Calculated properties

| Compound | Space group | System | experimental value | Functional | Result |
|---|---|---|---|---|---|
| ZnAuYCa | P4mm, No. 99 | 197Au Mössbauer resonance | - | DFT-r2SCAN | gold quadrupole splitting Δ -1.09 mm/s; main component Vzz of the EFG tensor at Au -10.3 ×10²¹ V/m²; EFG asymmetry parameter η at the Au site 0.00 |
| Tl2PaSnSe4 | P2/m | - | - | r2SCAN+rVV10 | calculated electronic band gap 0.59 eV |
| marcasite-type RuSb2 | - | - | formation enthalpy = -50.4 kJ/mol (by direct synthesis calorimetry) | revTPSS | formation energy per atom -0.27 eV atom⁻¹ |
| Yb2Ra3O5Te | P4/mmm, No. 123 | - | - | DFT-r2SCAN | electron occupation of the 5d subshell per ytterbium atom 1.5; occupied Yb 5d band centre relative to the VBM -3.47 eV; electron occupation of the 4f subshell per ytterbium atom 13.1; occupied Yb 4f band centre relative to the VBM -1.98 eV; electron occupation of the 2p subshell per oxygen atom 5.1; occupied O 2p band centre relative to the VBM -2.61 eV |
| β-SnB4O7 | - | mobile electrons | - | r2SCAN+SOC | S (300 K, doping 1e+21 cm⁻³) -16 μV K⁻¹ |
| OsRb2O3 | P63/m, No. 176 | - | - | r2SCAN+rVV10 | main component Vzz of the EFG tensor at Os 7.26 ×10²¹ V/m²; EFG asymmetry parameter η at the Os site 0.00; Os NQCC (absolute value) 151 MHz; highest ν_NQR(Os) 75.5 MHz |
| SnLa4Si3 | Cm, No. 8 | - | - | DFT-r2SCAN | V/N 27.4 A^3/atom |
| Pt6CrTa | P4/mmm, No. 123 | - | - | r2SCAN+SOC | magnetocrystalline anisotropy constant 0.18 MJ/m³; magnetic anisotropy energy (MAE) 0.13 meV per magnetic atom |
| AuCa2N | R-3m, No. 166 | - | - | DFT-r2SCAN | Au NQCC (absolute value) 213 MHz; highest ν_NQR(Au) 106 MHz |
| Zn2Pt9Rh | P4/mmm, No. 123 | - | - | r2SCAN+SOC | orbital magnetic moment of rhodium with spins along c -0.002 μB; orbital moment μL of Rh for spins parallel to the a axis 0.024 μB |
| UCs2O2Cl4 | C2/m, No. 12 | at 300 K | - | r2SCAN+rVV10 | b-axis κph within one 100 nm crystallite 0.51 W/(m·K); single-grain lattice thermal conductivity κl (c axis, 100 nm grain) 0.49 W/(m·K) |
| NbLuO4 | P2/c, No. 13 | Ti-for-Nb substitution (Ti_Nb), in the growth that favours it most | - | r2SCAN with HSE06 band edges | defect formation energy with EF halfway between the VBM and CBM 0.11 eV |
| GaS(0001)/SiC2N4(111) interface | - | - | - | r2SCAN+rVV10 | work of separation (WoS) 0.13 J m-2; shortest interatomic distance across the interface 3.27 Å |
| HgNaCsSe | P4/nmm, No. 129 | - | - | r2SCAN+rVV10 | main component Vzz of the EFG tensor at Hg 7.57 ×10²¹ V/m²; EFG asymmetry parameter η at the Hg site 0.00; Hg NQCC (absolute value) 70.8 MHz; highest ν_NQR(Hg) 35.4 MHz |
| Na4Sc3CrSe8 | R-3m | - | - | r2SCAN+SOC | Cr orbital moment for magnetization along [0.50 1 −0.79] 0.004 μB |
| orthorhombic CoSe2 | - | - | - | r2SCAN+SOC | magnetocrystalline anisotropy constant 0.28 MJ/m³; magnetic anisotropy energy (MAE) 0.090 meV per magnetic atom; anisotropy field Ba 3.1 T; dimensionless magnetic hardness (κ) 2.64; theoretical maximum energy product 10 kJ/m³ |